[r²SCAN] LuSi2 [P6/mmm], neutral Lu vacancy, 36-atom cell: density of states within about 0.4 eV of the Fermi level = 0.443 states/eV per atom
[PBE+D3(BJ)] SnPtS4 [#156], bismuth substitutional on tin (site 1 of 2), 1 in every 6 substituted: substitution energy = 1.3 eV
[GGA-PBE] L12 PtAu3 (remark: doubtful: it includes the strain energy of another functional's geometry): energy of mixing from Pt and Au in the Fm-3m structure = 44.91 meV/atom
[GGA-PBEsol] cubic gallium arsenide(110), 14.3 Å thick film (remark: doubtful: it includes the strain energy of another functional's geometry): surface energy = 0.7 J/m² [experiment: surface energy 0.87 J/m² ((110) face, fracture energy, fracture experiments)]
[HSE06@PBE] ordered Hf0.5Zr0.5O2, slab model of the (010) surface, approximately 10 Å thick, indexed in the unit cell of the ordered structure: calculated smallest direct gap = 5.299 eV
[HSE06@PBE] Cs2SnBr2I4 [#44]: calculated smallest direct gap = 1.248 eV [experiment: Cs2SnBr2I4 (alloy, Fm-3m): band gap 1.4 eV (film, from diffuse reflectance spectra)]
[GGA-PBEsol] HfTaCN [R3m]: calculated band gap = 0.0 eV
[AM05] chalcopyrite AgGaSe2 [I-42d], (110) surface, 8.6 Å film (remark: doubtful: it includes the strain energy of another functional's geometry): surface energy = 0.3 J/m²
[LDA] TiNiSi2 [Pmmn], (100) surface, 9.6 Å film (remark: doubtful: it includes the strain energy of another functional's geometry): surface energy = 1.6 J/m²
[GGA-PBE] wurtzite aluminum nitride(10-10), 13.5 Å thick film: calculated smallest direct gap = 2.873 eV [experiment: bulk AlN (adamantine, P63mc): band gap 6.2 eV (300 K)]
[GGA-PBE] K2NaCl3 [#164], lead substitutional on sodium, 1 in every 4 substituted: calculated widest gap near the Fermi level = 3.487 eV, calculated gap between filled and empty levels = 0.537 eV
[RPBE+D3] Li4Mg2AuGa(11-20) [#160], 9.2 Å thick film: work function = 3.5 eV
[SevenNet-0 (machine-learned potential)] NbSbO5 [#36]: shear modulus (Hill average) = 25.39 GPa, Young's modulus (Hill average) = 69.85 GPa, highest zone-centre vibration of the computed cell = 850.7 cm⁻¹, Poisson's ratio (Hill average) = 0.376, longitudinal speed of sound in a polycrystal = 5.173 km/s, transverse speed of sound in a polycrystal = 2.308 km/s
[PET-OMat-S (machine-learned potential)] GeSi2 [#12]: volume = 21 Å³ per atom
[rSCAN] PdPt3Ge2Si2 [Pm] (remark: doubtful: it includes the strain energy of another functional's geometry): energy of mixing from Pd2GeSi and Pt2GeSi in the Pmn21 structure = -13.40 meV/atom
[SCAN] HfTaC2 [#166], neutral carbon vacancy (next to 6 Hf), 32-atom supercell, referenced to the pure elements (remark: doubtful: it includes the strain energy of another functional's geometry): defect formation energy = 1.9 eV